Formula  Symmetry  System  experimental value  Method  Atomic volume [Å3/atom]
W2SSe3  C2/m  +3% equibiaxial strain in (100)  -  PBE+D3(BJ)  20.2
Pt3Ge2  Cmcm  uniaxial [010] strain of -1.2%  unstrained Pt3Ge2 (Pnma): volume 15.83 Å³/atom (diffraction)  SevenNet-0 (machine-learned potential)  16.6
Pt3Au  Pm-3m  -  -  AM05  15.5
Cd3MnS4  Pmm2  -  -  MACE-MPA-0 (machine-learned potential)  25.2
Cr3Si  Pm-3n  -  volume 11.81 Å³/atom (diffraction)  r2SCAN  11.2
Ge2SiN4  Cc  -  -  PET-MAD-S 1.6 (machine-learned potential)  10.6
cubic AlLaO3  -  -  volume 11.08 Å³/atom (diffraction)  MACE-MPA-0+D3(BJ) (machine-learned potential)  10.9
Sc2PbSnO6  Pmm2  -  -  LAK  16.6
La  Im-3m  -  La (Fm-3m): volume 37.13 Å³/atom (diffraction)  PBE  37.7
LiAlSbNbO6  Pm  -  -  PBEsol  11.9
Ru4SiPb  P-6m2  -  -  PBE  15.4
Sc2AlN3  Immm  -  -  MACE-MPA-0 (machine-learned potential)  10.5
K2Co6O7  Pnnm  -  -  PBE+U  13.5
NbWS3Se  P3m1  -  -  GFN1-xTB (tight binding)  17.0
In2GaAlO6  Cm  -1% equibiaxial strain in (001)  -  PBEsol  11.5
Ga3PAsSb  Imm2  -  -  PBE  24.7
wurtzite GeC  P63mc  at 1.5 GPa  -  PET-OMAD-S (machine-learned potential)  11.8
Co2NiCu2  P3m1  +1.5% uniaxial strain along [0001]  -  PBEsol  10.8
TiVSiGe  Pmm2  -  -  PBE  14.8
W2Ti2Si3Ge  Pm  -  -  PBEsol  14.8
Sn2GeSi  P-4m2  under an applied pressure of 3 GPa  -  PBE+D3  27.3
SrAl2HfO6  P4/mmm  -  -  PBE  10.2
Cs2AuGaCl6  Fm-3m  -  -  PBE  28.2
SnSiGe2  C2/m  +2% equibiaxial strain in (001)  -  PET-OMat-S (machine-learned potential)  26.4